DFT results

According to PBE0, CaO₃Ti (Pm-3m) (at the lattice parameters of CaSnO₃) has a calculated direct band gap of 4.308 eV. As measured, unstrained CaO3Ti (orthorhombic perovskite, Pnma) has a smallest direct gap of 3.5 eV (Gamma-Gamma, approximate).

At the r²SCAN level, Al₂GaNP₂ (Imm2) shows a calculated direct band gap of 1.202 eV.

At the GGA-PBE level, CuInS2 (P63/mmc) shows a calculated direct band gap of 0.952 eV. Experiment gives CuInS2 (I-42d) a band gap of 1.53 eV (bulk).

At the r2SCAN+D3(BJ) level, GeO₃Sn (C2/m) ((001) in-plane biaxial strain of -1.5%) shows a calculated direct band gap of 1.126 eV.

According to GW (G0W0@LDA), ScNbO4 (P-4m2) (at 16 GPa) has a calculated direct band gap of 3.479 eV. Experiment gives ScNbO4 (P2/c) an optical gap of 4.8 eV (from a fit with excitons, not a Tauc plot, at room temperature, by diffuse reflectance, on a powder).

At the HSE06@PBE level, 3C-SiC (F-43m) (+4.5% biaxial strain in the (001) plane) shows a calculated direct band gap of 5.591 eV. Experiment gives unstrained SiC (3C, F-43m) a smallest direct gap of 6.0 eV (298 K).

According to HSE06@PBE, cubic perovskite CsF₃Hg ((001) in-plane biaxial strain of +1.2%) has a calculated direct band gap of 4.924 eV.

At the HSE06@PBE level, GaInTe₃ (Cm) shows a calculated direct band gap of 0.827 eV.

At the rSCAN level, Na₂NbO₆Ta (R3) ((0001) in-plane biaxial strain of +2%, no out-of-plane cell relaxation) shows a calculated direct band gap of 3.036 eV.

At the HSE06 level, a 2D slab of MoS₃ (uniaxial strain ε_xx = -0.75%, x ∥ shortest lattice vector) (remark: doubtful: the cells may differ in a second way, such as a distortion that only some of them made, so their differences needn't come from the stated change) shows a calculated direct band gap of 2.259 eV.

At the HSE06 level, AsBi₅Se₃Te₃ (P3m1) ((0001) in-plane biaxial strain of +3%, no out-of-plane cell relaxation) (remark: doubtful: the k-points may have missed a band edge, or a crossing of bands) shows a calculated direct band gap of 0.328 eV.

At the GW (G0W0@PBE) level, ordered Sn₀.₅Ge₀.₅O₂ (Cmmm) (uniaxially strained by +3% along [001]) shows a calculated direct band gap of 2.259 eV.

According to HSE06@PBE, HfO₄Sn (I4₁md) has a calculated direct band gap of 3.762 eV.

According to MS2, Cd₄S₂SeTe (Cm) has a calculated direct band gap of 0.712 eV.

At the HSEsol level, BaIn₃NaP₄ (P-43m) (remark: doubtful: the step to a band edge, which was taken from another method's bands, may not hold here) shows a calculated direct band gap of 0.553 eV.

At the HSE06@PBE level, Al2PAs (R3m) (-1.5% uniaxial strain along [1-100], other dimensions held) shows a calculated direct band gap of 2.934 eV.

According to HSE06@PBE, Ag₂BaO₂ (I4₁/amd) has a calculated direct band gap of 3.109 eV.

At the RPBE level, γ-Ge3N4 (Fd-3m) shows a calculated direct band gap of 1.968 eV.

At the HSE06@PBE level, Zn2SSe (Cm) shows a calculated direct band gap of 2.651 eV.

According to GFN1-xTB (tight binding), zinc-blende BN ((001) in-plane biaxial strain of -2%) has a calculated direct band gap of 9.911 eV. In the lab, BN (hexagonal (h-BN), P63/mmc) shows a smallest direct gap of 6.4 eV (film, 300 K, photocurrent spectroscopy).

According to HSE06@PBE, BrHgPSr (Pmm2) has a calculated direct band gap of 1.533 eV.

According to PBEsol0, α-PbO2-type O₂Ti has a calculated direct band gap of 5.000 eV. Experiment gives O2Ti (anatase, I41/amd) a smallest direct gap of 3.98 eV (experiment quoted from earlier work).

At the GLLB-SC level, ordered MoSe₀.₅S₁.₅ (P3m1) ((0001) in-plane biaxial strain of +1.6%) shows a calculated direct band gap of 1.263 eV.

According to GW (G0W0@PBE), hexagonal diamond Si has a calculated direct band gap of 1.569 eV. As measured, Si (Fd-3m) has a smallest direct gap of 3.3 eV (approximate direct optical transition threshold).

At the r²SCAN level, CaO₄Zn₃ (R3m) (uniaxially strained by -2.4% along [11-20]) shows a calculated direct band gap of 1.479 eV.

At the HSEsol level, Y3Sc2In3N8 (Cm) shows a calculated direct band gap of 2.212 eV.

According to HSE06, LaLu₂O₆Y (R32) has a calculated direct band gap of 5.496 eV.

According to GW (G0W0@PBE), Cd₂MgSe₂Te (P3m1) has a calculated direct band gap of 1.445 eV.

At the r²SCAN level, Al₂GeO₇Si (Cm) shows a calculated direct band gap of 4.408 eV.

According to GGA-PBE, AlAsInP (Pmm2) has a calculated direct band gap of 1.108 eV.

According to GGA-PBE, MgZrF6 (Fm-3m) (at 5 GPa) has a calculated direct band gap of 6.973 eV.

At the r²SCAN level, Ca₃SiTe (P3m1) (at the lattice parameters of Ca₃SiSe) shows a calculated direct band gap of 0.999 eV.